Calculated properties

Ca<sub>5</sub>Ag<sub>3</sub> in I4/mcm | r2SCAN+rVV10 | average volume per atom 29.1 Å³/atom; vs lab value: volume = 30.32 Å³/atom (diffraction)
Eu3GaO in Pm-3m | r²SCAN | average volume per atom 24.2 Å³/atom
NbIrZn<sub>2</sub> in F-43m | r²SCAN | average volume per atom 14.8 Å³/atom
AcF<sub>3</sub> (actinium fluoride) in P6<sub>3</sub>/mmc | r²SCAN | average volume per atom 15.2 Å³/atom
Pt<sub>2</sub>AgAu<sub>3</sub> in Amm2 | r²SCAN | average volume per atom 16.7 Å³/atom
Zr<sub>4</sub>Mn<sub>3</sub>Fe<sub>3</sub>Co<sub>2</sub> in P-6m2 | r²SCAN | average volume per atom 15.5 Å³/atom
Na<sub>3</sub>TaSe<sub>4</sub> in P-42<sub>1</sub>c | r2SCAN+rVV10 | average volume per atom 25.4 Å³/atom
Gd<sub>3</sub>Si<sub>6</sub>N<sub>11</sub> in P4bm | r²SCAN | average volume per atom 12.0 Å³/atom
Ni<sub>3</sub>InGa<sub>2</sub> in P6/mmm | r²SCAN | average volume per atom 15.0 Å³/atom
YTi31C31H in P4mm | r²SCAN | average volume per atom 10.3 Å³/atom
CePt2O4 in I41/a | r2SCAN+U | average volume per atom 12.7 Å³/atom
SrHf8C2N8 in Cmcm | r²SCAN | average volume per atom 12.6 Å³/atom
Cu<sub>2</sub>Mg<sub>10</sub>Zn<sub>13</sub>Te<sub>24</sub> in Pm | r²SCAN | average volume per atom 30.1 Å³/atom
MgTaOsIr in F-43m | r²SCAN | average volume per atom 15.3 Å³/atom
orthorhombic silicon disulfide | HSE06+D3 | average volume per atom 23.2 Å³/atom; vs lab value: volume = 24.96 Å³/atom (diffraction)
Sc<sub>2</sub>GaAlS<sub>6</sub> in R3m | HSE06+D3 | average volume per atom 20.3 Å³/atom